Computed values

rhombohedral CdZn₄O₅ [R3m] by TPSS → calculated lowest direct band-gap energy E_dir 0.214 eV
rhombohedral Cs₃K₂AgSb₂ [R3̄m] by PBE0 → calculated lowest direct band-gap energy E_dir 2.577 eV
rutile tin(IV) oxide by DD-RSH-CAM → calculated lowest direct band-gap energy E_dir 3.974 eV [experimental value: band gap 3.5 eV (approximate)]
tetragonal Zn₂SSe [P4̄m2] by HSE12 → calculated lowest direct band-gap energy E_dir 3.037 eV
Be6S5O [P31m], -0.8% biaxial strain in the (0001) plane by HSE → calculated lowest direct band-gap energy E_dir 4.642 eV
rhombohedral CaPdBi₂O₆ [R3] by BEEF-vdW → calculated lowest direct band-gap energy E_dir 1.119 eV
monoclinic In₅P₃AsSb [Cm] by revTPSS (remark: doubtful: the gap is so narrow that the bands may be crossed or inverted) → calculated lowest direct band-gap energy E_dir 0.018 eV
rhombohedral Ge₂Si₃ [R3m] by GGA-PBEsol → calculated lowest direct band-gap energy E_dir 0.979 eV
Ba2AuP [Fm-3m], -1.5% biaxial strain in the (111) plane by HISS+SOC → calculated lowest direct band-gap energy E_dir 1.332 eV
monoclinic silicon(IV) oxide (SiO₂) [C2] by evGW0@r²SCAN → calculated lowest direct band-gap energy E_dir 9.174 eV [experimental value: SiO2 (P42/mnm): optical gap 8.75 eV (single crystal, 290 K, optical absorption threshold)]
tetragonal Rb₂Na₂SeTe [P4mm] by AM05 → calculated lowest direct band-gap energy E_dir 1.943 eV
Mg3ZnO4 [P-6m2] by r²SCANh → calculated lowest direct band-gap energy E_dir 4.231 eV
Sn3GeS2Se6 [P3m1] by HSE06+D3(BJ) → calculated lowest direct band-gap energy E_dir 1.101 eV
AgCuTl2S4 [I-42m] by HISS → calculated lowest direct band-gap energy E_dir 0.695 eV, directionally averaged hole effective mass (harmonic mean) 0.266 m0
rhombohedral scandium sesquioxide (Sc₂O₃) [R3̄] by SCAN+rVV10 → calculated lowest direct band-gap energy E_dir 4.678 eV [experimental value: Sc2O3 (bixbyite, Ia-3): band gap 6.3 eV]
monoclinic KNa₂TlBrCl₃ [Pm], (001) biaxial strain, ε = -1.5% by HSE → calculated lowest direct band-gap energy E_dir 4.671 eV, E_strain 1.204 meV atom⁻¹, average in-plane stress (tensile positive) -0.456 GPa
Sb4Al4P3As5 [Cm] by mTASK → calculated lowest direct band-gap energy E_dir 1.092 eV
rhombohedral KRhSe₂ [R3m] by HSE12 → calculated lowest direct band-gap energy E_dir 2.350 eV, Hill-averaged shear modulus GH 32.46 GPa, Young's modulus E in the Hill approximation 82.52 GPa, C11 125.4 GPa, C12 44.19 GPa, C13 32.51 GPa
monoclinic Mg₂Si₂PSbAs₂ [C2] by DD-RSH-CAM → calculated lowest direct band-gap energy E_dir 1.611 eV
monoclinic CaMgPO₄F [C2/c], applied [100]–[010] shear of +1.12% by r²SCAN → calculated lowest direct band-gap energy E_dir 6.598 eV
monoclinic LaInF₄ [C2/c] by HSE → calculated lowest direct band-gap energy E_dir 4.051 eV
tetragonal MgZn₂S₂Se [I4̄m2] by PBE0 → calculated lowest direct band-gap energy E_dir 3.773 eV
rhombohedral indium gallium zinc oxide (InGaZnO₄) [R3m], uniaxial [11̄00] strain of +1.5%, laterally clamped by DD-r²SCANH+SOC → calculated lowest direct band-gap energy E_dir 3.915 eV [experimental value: unstrained InGaZnO4 (R-3m): band gap 3.27 eV (powder, optical gap)]
orthorhombic HgMg₂ZnSeTe₃ [Amm2] by HSE → calculated lowest direct band-gap energy E_dir 1.317 eV